Computed values

| compound | symmetry | case | experiment | method | remark | volume [Å³ per atom] |
|---|---|---|---|---|---|---|
| BiSbO3 | #33 | - | - | SevenNet-l3i5 (machine-learned potential) | - | 19.2 |
| 4H-SnS2 | - | - | - | DFT-LDA | - | 21.7 |
| NiWO4 | #13 | ε_biax = +1% in the (001) plane | unstrained NiWO4 (P2/c): volume = 10.65 Å³/atom (diffraction) | DFT (PBEsol) | not the ground state | 10.5 |
| GeTe2 | P-3m1 | - | - | r2SCAN meta-GGA | - | 27.6 |
| CaCl4 | #2 | - | - | DFT (PBEsol) | - | 25.8 |
| BaNb2O6 | C2/m | - | BaNb2O6 (P21/c): volume = 13.86 Å³/atom (diffraction) | MACE-MPA-0+D3(BJ) (machine-learned potential) | - | 16.0 |
| LaScSe3 | #62 | - | - | r2SCAN meta-GGA | - | 26.0 |
| AlSb | #136 | -1.5% strain applied along the [110] axis | unstrained AlSb (F-43m): volume = 28.86 Å³/atom (diffraction) | LC-ωPBE | - | 29.3 |
| Sc2Te | #139 | ε_biax = +1.5% in the (001) plane | - | r2SCAN meta-GGA | - | 23.1 |
| CH2N4 | #1 | - | - | r2SCAN+D3(BJ) | - | 10.0 |
| cubic ZrPt3 | - | - | volume = 15.88 Å³/atom (diffraction) | HSE06 hybrid DFT | - | 16.1 |
| Mo3Ru | #71 | - | - | HSE06 hybrid DFT | - | 14.9 |
| Cd2ZnSe3 | #119 | - | - | DFT (PBEsol) | - | 26.2 |
| Sr4As2ClBr | #10 | - | - | r2SCAN meta-GGA | - | 32.3 |
| Ti2RhPtGa2 | #187 | - | - | SevenNet-l3i5 (machine-learned potential) | - | 15.4 |
| Hg2ZnSSe2 | #8 | - | - | r2SCAN+D4 | - | 25.5 |